DFT results

| Crystal | Symmetry | Case | Method | Remark | Volume per atom [Å3/atom] | expt. |
|---|---|---|---|---|---|---|
| Cs4HFBr2 | Cmmm | biaxially strained by -3.6% in the (010) plane | CHGNet 0.3.0+D3(BJ) (machine-learned potential) | - | 35.1 | - |
| ordered WSe1.5S0.5 | Cm | biaxially strained by +1.6% in the (001) plane | GFN1-xTB (tight binding) | - | 18.7 | - |
| rock-salt RbBr | Fm-3m | - | GGA-PBE | - | 43.2 | volume 40.65 Å³/atom (diffraction) |
| Ga3P2As | Cc | - | GGA-PBEsol | - | 20.9 | - |
| TaNbNi6 | Pmm2 | - | rSCAN | - | 12.0 | - |
| copper indium telluride (CuInTe2) | R3m | biaxially strained by +0.8% in the (0001) plane | PET-OMAD-S (machine-learned potential) | - | 29.9 | unstrained CuInTe2 (I-42d): volume 29.33 Å³/atom (diffraction) |
| palladium ruthenium silicide (PdRuSi2) | Pmc21 | - | GGA-PBE | - | 14.2 | - |
| InAlPSb | P3m1 | - | r²SCAN | - | 27.3 | - |
| Ir-Pt compound Ir7Pt | Cmmm | biaxially strained by -1.2% in the (010) plane | vdW-DF-C09 | - | 14.1 | - |
| Al-Cu compound Al2Cu | P-3m1 | biaxially strained by -1% in the (0001) plane | GGA-PBEsol | - | 14.1 | unstrained Al2Cu (I4/mcm): volume 14.96 Å³/atom (diffraction) |
| barium strontium hafnium oxide (BaSrHf2O6) | Pmm2 | external pressure of 3 GPa | r²SCAN | - | 13.9 | - |
| LiSbCl2I2 | P3m1 | external pressure of 3 GPa | PBE+D3(BJ) | - | 26.2 | - |
| kalsilite (KAlSiO4) | P63 | biaxially strained by -2% in the (11-20) plane | GGA-PBEsol | - | 14.1 | unstrained KAlSiO4 (P63): volume 14.32 Å³/atom (diffraction) |
| SnSi2Ge3 | Imm2 | -1% [001] uniaxial strain | optB88-vdW | - | 24.4 | - |
| ordered MoS1.5Se0.5 | P3m1 | - | LDA | - | 17.6 | - |
| Ge2Si | I4/mmm | - | GFN1-xTB (tight binding) | doubtful: it relaxed to a cell whose proportions differ from the given one's by over 8% | 21.1 | - |